{"compound": "BiYCaBaO6", "space_group": "F-43m", "system": "constrained to the BaCaYSbO6 lattice", "method": "HSE06@PBE", "calculated band gap [eV]": 4.42}
{"compound": "InBNSb", "space_group": "R3m", "system": "uniaxially strained by +0.75% along [11-20]", "method": "SevenNet-l3i5 (machine-learned potential)", "mean atomic volume [Å3/atom]": 18.5}
{"compound": "GaInSbAs3", "space_group": "P3m1", "method": "WC", "DOS near EF (about ±0.2 eV) [states/eV per atom]": 0.178}
{"compound": "Mn2Ag4Rb2O5", "space_group": "P2_1/c", "method": "PBE+U", "a-axis length [Å]": 8.220, "b-axis length [Å]": 6.174, "lattice parameter c [Å]": 12.07, "conventional unit cell angle β [degrees]": 131.4}
{"compound": "GaAsP2Se6", "space_group": "R3", "method": "rVV10", "elastic stiffness c13 [GPa]": 10.43, "elastic stiffness c33 [GPa]": 27.58, "elastic stiffness c44 [GPa]": 8.53, "Hill-averaged Poisson ratio": 0.369}
{"compound": "cristobalite-type BAsO4", "space_group": "I-4", "experimental value": "refractive index = 1.68 (tetragonal, at 589 nm)", "method": "PBE", "softest optical mode frequency at q = 0 (negative if unstable) [1/cm]": 198.2, "mean electronic dielectric constant ε∞": 3.063, "polarization-averaged long-wavelength refractive index": 1.750, "optical anisotropy Δn (ne − no)": 0.026}
{"compound": "PtCuAl4", "space_group": "P4/mmm", "method": "r2SCAN", "DOS near EF (about ±0.2 eV) [states/eV per atom]": 0.335}
{"compound": "CaZrPd6Si4", "space_group": "P6/mmm", "method": "MACE-MPA-0 (machine-learned potential)", "E_f [eV per atom]": -0.65}
{"compound": "akimotoite (MgSiO3)", "system": "(0001) biaxial strain, ε = +1.5%", "experimental value": "unstrained MgSiO3 (enstatite, Pbca): band gap = 8.8 eV (300 K, normal-incidence specular reflectance)", "method": "HSE06@PBE", "calculated band gap [eV]": 7.70}
{"compound": "rocksalt PbTe", "system": "uniaxially strained by +1% along [001]", "experimental value": "unstrained PbTe (Fm-3m): volume = 33.60 Å³/atom (diffraction)", "method": "optB88-vdW", "mean atomic volume [Å3/atom]": 37.2}
{"compound": "Cd2Cl3Br", "space_group": "P3m1", "method": "PBE+D3(BJ)", "E_f [eV per atom]": -1.17}
{"compound": "HfTiNbRuN4", "space_group": "P2/m", "method": "PET-OMat-S (machine-learned potential)", "remark": "without LO-TO splitting", "highest Γ-point phonon frequency [1/cm]": 602}
{"compound": "Sc2MnGeTe5", "space_group": "P3m1", "method": "HSE03", "magnetization M [Bohr magnetons per atom]": 0.56}
{"compound": "Te2MoO9", "space_group": "P-3m1", "method": "PET-OMat-S (machine-learned potential)", "mean atomic volume [Å3/atom]": 13.9}
{"compound": "ZrPb3F10", "space_group": "Pmmm", "method": "PBE", "remark": "doubtful", "mh* (harmonic average over directions) [mₑ]": 1.855}
{"compound": "PtRu2", "space_group": "P6_3/mmc", "system": "constrained to the Ru2Ni lattice", "method": "r2SCAN", "DOS near EF (about ±0.2 eV) [states/eV per atom]": 0.939}
{"compound": "HgCdTe2", "space_group": "P3m1", "system": "uniaxial [1-100] strain of +2.4%, laterally clamped", "method": "Stillinger-Weber (force field)", "E(ε) − E(0) [meV atom⁻¹]": 3.975, "uniaxial stress σ (positive in tension) [GPa]": 1.536}
{"compound": "GeSi3", "space_group": "C2", "system": "(001) biaxial strain, ε = -3%", "method": "PBE", "mean atomic volume [Å3/atom]": 21.5}
{"compound": "SnTi2MnO6", "space_group": "R3", "method": "PBE", "remark": "doubtful: it includes the strain energy of another functional's geometry", "E_f [eV per atom]": -2.27}
{"compound": "MnSr2S4", "space_group": "I4/mmm", "system": "(001) biaxial strain, ε = +1.2%", "method": "PBEsol", "out-of-plane strain ε⊥ for the (001) orientation [%]": -0.789}
{"compound": "TiGeO4", "space_group": "F-43m", "system": "pressurized to 4.5 GPa", "method": "PBEsol", "mean atomic volume [Å3/atom]": 22.1}
{"compound": "zircon-type HfSiO4", "system": "+4.5% [110]/[001] shear strain", "method": "LDA", "calculated lowest direct bandgap [eV]": 5.642}
{"compound": "ZnO", "system": "freestanding sheet", "method": "PBEsol", "a-axis length [Å]": 2.814, "average distance from each atom to its closest neighbor [Å]": 1.990, "vertical height h between the lowest and highest atoms [Å]": 0.000, "min. O–1NN distance [Å]": 1.990, "longest center-to-vertex distance in the O coordination polyhedron [Å]": 1.990}
{"compound": "SbGa3N2AsP", "space_group": "Cm", "method": "PBEsol", "mean atomic volume [Å3/atom]": 17.8}